First-principles data

rhombohedral silver(I) orthoborate (No. 167)
functional: HSE06 hybrid DFT
atomic volume: 14.1 A^3/atom
lab value: volume = 13.59 Å³/atom (diffraction)